First-principles data

With MACE-MPA-0 (machine-learned potential), we obtain for HfW2ZrC4 (space group C2/m) a volume of 11.4 Å³ per atom. With r²SCAN+D3(BJ), we obtain for C13H6S12 (space group P-1) a volume of 14.9 Å³ per atom. In experiments on it, the volume is 15.35 Å³/atom (150 K, diffraction). With PBEsol, we obtain for CrScO4 (space group Cmcm) a volume of 12.8 Å³ per atom. Calculations on Pt3Rh (space group Pm-3m) ((001) biaxial strain, ε = -1.2%) with vdW-DF-cx yield a volume of 14.6 Å³ per atom. With LDA, we obtain for Al5Mo (space group R32) a volume of 14.9 Å³ per atom. As measured, Al5Mo (R-3c) has a volume of 15.47 Å³/atom (diffraction). Calculations on CuNiSr2P2 (space group P-6m2) with MS0 yield a volume of 20.4 Å³ per atom. With SCAN, we obtain for Al3GaInP5 (space group R3m) ((0001) biaxial strain, ε = +1.2%) a volume of 21.7 Å³ per atom. Calculations on Mn2YC2 (space group I4/mmm) with MACE-MPA-0 (machine-learned potential) yield a volume of 11.6 Å³ per atom. Calculations on Al6MnLa (space group P4/mmm) (ferromagnetic (110) planes stacked antiferromagnetically) with PBEsol yield a volume of 18.9 Å³ per atom. With rVV10, we obtain for NbHf2Se2Te4 (space group P3m1) a volume of 28.9 Å³ per atom. With r²SCAN+D3(BJ), we obtain for Y2Pd3ZnSi4 (space group P-4m2) (-2% biaxial strain in the (001) plane) a volume of 16.6 Å³ per atom. Calculations on Sn (space group Pm-3n) with rSCAN yield a volume of 28.0 Å³ per atom. Experimentally, Sn (I41/amd) has a volume of 27.05 Å³/atom (diffraction). With PET-OMat-S (machine-learned potential), we obtain for AlNiCo2 (space group Fm-3m) (+0.8% uniaxial deformation along [111]) a volume of 11.3 Å³ per atom. With r²SCAN, we obtain for ZnCdTe2 (space group R3m) a volume of 31.8 Å³ per atom. Calculations on La8O8Te3S (space group P4/mmm) with MACE-MPA-0 (machine-learned potential) yield a volume of 21.7 Å³ per atom. Calculations on Sc2AsTe (space group P63/mmc) with r²SCAN yield a volume of 22.8 Å³ per atom. Calculations on LiV7 (space group I4/mmm) with PBEsol yield a volume of 12.9 Å³ per atom. Calculations on Sr2Pd3ZnGe4 (space group P-4m2) (+0.5% uniaxial strain along [001]) with HSE06 yield a volume of 19.9 Å³ per atom. Calculations on CaNaSb (space group F-43m) with MS2 yield a volume of 33.4 Å³ per atom. With SCAN, we obtain for W3Pb (space group Pm-3n) a volume of 16.9 Å³ per atom. With PBEsol, we obtain for Pb2Sn6Se7S (space group Cm) a volume of 25.8 Å³ per atom. With PET-OMat-S+D3(BJ) (machine-learned potential), we obtain for C2H9N4Te4P (space group Cc) (under an applied pressure of 2.5 GPa) a volume of 13.6 Å³ per atom. Calculations on SnPbSeTe (space group Pmm2) ((001) biaxial strain, ε = +1.2%) with PBEsol yield a volume of 30.2 Å³ per atom. With r²SCAN, we obtain for PbSnMgTe3 (space group Imm2) a volume of 31.4 Å³ per atom.